Calculated properties

- wurtzite HgS(10-10) slab, 7.2 Å thick layer: WC EA 4.5 eV
- TaScO4 in I41md, no. 109, neutral V_Ta center, 36-atom supercell, elemental reference states: PBE energy of formation 17.5 eV
- Ga3PtY(100) slab in I-4m2, no. 119, 8.1 Å thick layer: PBEsol WF 4.2 eV
- W2Mo2SeTe7 in P3m1, In substituting for Mo (site 2 of 2), 1 in 6: rev-vdW-DF2 energy of substitution 3.1 eV
- cubic PbF2(111) slab, 13.6 Å thick layer: HSE06@PBE calculated E_gap 5.6 eV; vs measured: bulk PbF2 (cubic, Fm-3m): band gap = 5.0 eV
- Cu2YBaO5 in P4/mmm, no. 123, neutral V_Cu center, 36 atoms/cell: PBE average outward breathing displacement of the defect's nearest neighbours 0.131 Å, maximum change in position of a host atom 0.212 Å
- L21 SnMnNi2(110) slab, 8.6 Å thick layer: WC magnetic moment per atom 1.1 Bohr magnetons per atom
- Sb2SeTe2, 2D slab: PBEsol calculated maximum bandgap in the neighbourhood of the Fermi energy 0.803 eV, calculated E_LUMO − E_HOMO 0.803 eV
- PbTaS2 in P63/mmc, no. 194, neutral V_S center, 32-atom supercell, elemental reference states: PBEsol (remark: doubtful) energy of formation 3.3 eV
- awaruite (FeNi3), (111) surface, 4.0 Å thick layer: PBE (remark: doubtful) electron spin polarization in an energy window around EF -72.49 %
- GeC, neutral C_Ge center in a sheet, 32 atoms/cell: HSE06+D3(BJ) EA 2.9 eV
- AlTaB4 in Pmmm, no. 47: PBEsol electronic density of states near the Fermi level (within about 0.4 eV) 0.199 states/eV per atom
- InSc3O6 in R3, no. 146: PBE electron effective mass 0.59 m_e
- MoO3 in Pm-3m, no. 221: PBE (remark: doubtful) electronic density of states near the Fermi level (within about 0.4 eV) 0.228 states/eV per atom
- ordered Hf0.2Ti0.8N in C2/m, no. 12, S_N center (next to 1 Hf and 5 Ti), 1/15 substitution: LAK electronic density of states near the Fermi level (within about 0.4 eV) 0.413 states/eV per atom
- high-pressure cubic PdF2: PET-OMat-S (machine-learned potential) cell volume per atom 13 Å³/atom; vs measured: PdF2 (P42/mnm): volume = 13.87 Å³/atom (diffraction)
- ordered Si0.125Ge0.875 in Cm, no. 8, neutral Ge_i center, 32 atoms/cell: PBEsol electronic density of states near the Fermi level (within about 0.4 eV) 0.209 states/eV per atom
- ordered Mg0.375Zn0.625O in Imm2, no. 44, Bi_Mg center (site 2 of 3), 1/6 substitution: MACE-MPA-0 (machine-learned potential) energy of substitution 4.8 eV
- ordered Ta0.5Nb0.5N(100) slab in Imm2, no. 44, 7.3 Å thick layer: PBE WF 4.2 eV
- ScSb3Te6, 2D slab: PBEsol valence band maximum below the vacuum level 5.1 eV
- ordered GeTe0.5Se0.5 in Pm, no. 6: HSE06 (remark: doubtful: it includes the strain energy of another functional's geometry) energy of mixing ΔE_mix (reference states: GeTe and GeSe, both in space group R3m) -17.35 meV/atom
- hexagonal Li3Sb, Pb_Li center (9-fold site), 1/18 substitution: SevenNet-0 (machine-learned potential) energy of substitution 1.2 eV
- NaCl-type LaSe, neutral La_i center, 32-atom host supercell, La-rich regime: PBE energy of formation 5.0 eV
- Ga2CS in R3m: r²SCAN electron effective mass 0.33 m_e